First-principles data

Q: What does SCAN give for a TiHfN2(100) slab in P4/nmm, tetragonal (4.7 Å thick)?
A: The density of states within about 0.2 eV of the Fermi energy is 0.460 states/eV per atom.

Task: estimate the PBE result for BiSbSeTe2 in P21/m, monoclinic.
Answer: computed lowest direct bandgap 0.147 eV

Task: estimate the optB88-vdW result for a sheet of WSSe in P-3m1 (1 layer).
Answer: computed lowest direct bandgap 1.820 eV
Experiment gives WSSe (alloy, P63/mmc) an optical gap of 1.77 eV (1 layer, micro-photoluminescence peak).

Q: What does PBEsol give for a zinc-blende GaP(110) slab (11.5 Å thick)?
A: The electron affinity (EA) is 4.31 eV.
Experiment gives it an electron affinity of 3.74 eV ((110) face, photoemission ionisation energy less the band gap).

Task: estimate the PBE result for FeCdO2 in I4122, tetragonal.
Answer: net magnetic moment μ 0.71 Bohr magnetons per atom

Task: estimate the LDA result for a two-dimensional (2D) nanosheet of GeBiSbTe4 in P2/m, monoclinic (1 ML).
Answer: electron affinity (EA) 4.38 eV

Task: estimate the LAK result for the (100) surface of Pb3Se2Te in Immm (8.9 Å film).
Answer: IP 4.67 eV

Task: estimate the PBEsol result for Bi2AlGa in P3m1, trigonal (remark: without LO-TO splitting).
Answer: maximum zone-center phonon frequency (no LO-TO splitting) 283 cm-1

Task: estimate the r2SCAN result for the (010) surface of GaAl3As4 in Cm (4.0 Å film) (remark: doubtful: it includes the strain energy of another functional's geometry).
Answer: surface energy 0.64 J m⁻²

Task: estimate the LAK result for CdZnMg4O6 in Cm, monoclinic (remark: doubtful: it includes the strain energy of another functional's geometry).
Answer: formation energy referenced to the P31m phases of Mg5ZnO6 and ZnCd5O6 5.143 meV atom⁻¹

Q: What does PBE give for PbKP in Imma, orthorhombic?
A: The V/N is 28.6 A^3/atom.

Task: estimate the PBEsol result for Sr3AsCl3 in Pm-3m, cubic.
Answer: cell parameter a 6.016 angstrom

Task: estimate the PBE+D4 result for a GaAu(001) slab in Pnma, orthorhombic (16.1 Å thick).
Answer: computed bandgap 0.00 eV
In experiments on bulk GaAu (Pnma), the band gap is 0 eV (a metal, no gap).

Task: estimate the HSE06 result for a CdO(110) slab in F-43m, cubic (10.8 Å thick).
Answer: computed lowest direct bandgap 1.496 eV
Experiment gives bulk CdO (Fm-3m) a smallest direct gap of 2.3 eV (approximate).

Q: What does LDA+SOC give for a sheet of TaS2 in R-3m (4 layers)?
A: The workfunction is 5.38 eV.
Experimentally, TaS2 (P63/mmc) has a work function of 5.6 eV.

Task: estimate the PBE result for a TlSe-type InTe(101) slab (11.0 Å thick).
Answer: electron affinity (EA) 4.17 eV

Task: estimate the r2SCAN result for substitutional antimony on the germanium site in wurtzite SiGe (1-in-18 replacement) (remark: doubtful: it includes the strain energy of another functional's geometry).
Answer: energy of substitution 1.20 eV

Task: estimate the PBE result for a Ca3BN3(110) slab in P4/mmm, tetragonal (5.1 Å thick).
Answer: mean NN distance 1.878 angstrom, slab thickness d between the centres of the outermost atoms 2.497 angstrom and minimum nearest-neighbour distance 1.362 angstrom

Q: What does HSE06@PBE give for a neutral vacancy on the sulfur sublattice in rock-salt MgS in Fm-3m, cubic (supercell size: 32 atoms)?
A: The computed largest spacing between adjacent energy levels near the Fermi level is 1.902 eV and the computed energy gap between occupied and unoccupied states is 1.902 eV.

Q: What does rVV10 give for Ni2PAs in P-6m2, hexagonal?
A: The density of states within about 0.2 eV of the Fermi energy is 0.496 states/eV per atom and the ⟨vF⟩ is 5.611 10⁵ m/s.

Q: What does PBEsol+D3(BJ) give for a two-dimensional (2D) nanosheet of Zn2PBr in P3m1, trigonal (1 ML) (remark: doubtful)?
A: The IP is 4.48 eV.

Task: estimate the HSE06@PBE result for a two-dimensional (2D) nanosheet of BiSb3Se3Te3 in Cm, monoclinic (2 layers thick) (remark: doubtful).
Answer: IP 4.72 eV

Task: estimate the PBE result for Bi3SbS3Te3 in Cm.
Answer: effective mass of electrons 0.20 m₀

Task: estimate the PET-MAD-S 1.6 (machine-learned potential) result for substitutional molybdenum on the tungsten site in WGeSi in I4mm, tetragonal (1-in-9 replacement).
Answer: energy of substitution -0.58 eV

Q: What does SCAN give for a two-dimensional (2D) nanosheet of Sb2S3?
A: The IP is 5.66 eV.

Q: What does MS2 give for GaAl3Lu4O12 in R3, rhombohedral?
A: The directional harmonic mean hole mass ⟨1/mh*⟩⁻¹ is 1.681 m₀.

Q: What does HSE06 give for an AlNO4(100) slab in P21, monoclinic (11.6 Å thick)?
A: The electron affinity (EA) is 4.90 eV.

Task: estimate the PBE+D3 result for a neutral native sulfur interstitial in Sb2SSeTe in R3m, rhombohedral (35-atom supercell, referenced to the pure elements) (remark: doubtful: it includes the strain energy of another functional's geometry).
Answer: defect formation enthalpy ΔHf 1.39 eV

Task: estimate the optB88-vdW result for a MoWAl(100) slab in I4mm, tetragonal (8.1 Å thick).
Answer: workfunction 3.88 eV

Task: estimate the LDA result for a monoclinic NaOH(010) slab (6.7 Å thick).
Answer: computed lowest direct bandgap 2.761 eV

Q: What does r2SCAN give for a BiMgK(100) slab in P4/nmm, tetragonal (9.7 Å thick)?
A: The computed lowest direct bandgap is 0.897 eV.
Experiment gives bulk BiMgK (P4/nmm) a band gap of 0.02 eV (single crystal, 5.2 K, scanning tunnelling spectroscopy).

Q: What does HSE06@PBE give for a thortveitite-type Cd2As2O7(110) slab (16.4 Å thick)?
A: The computed lowest direct bandgap is 3.842 eV.